Benchmark for cotunnite SrF2

Bulk modulus: measured: 74 GPa (powder, diamond-anvil X-ray diffraction) | calculated: PBEsol 70.52 GPa; PET-OMAD-S (machine-learned potential) 67.96 GPa; r²SCAN 74 GPa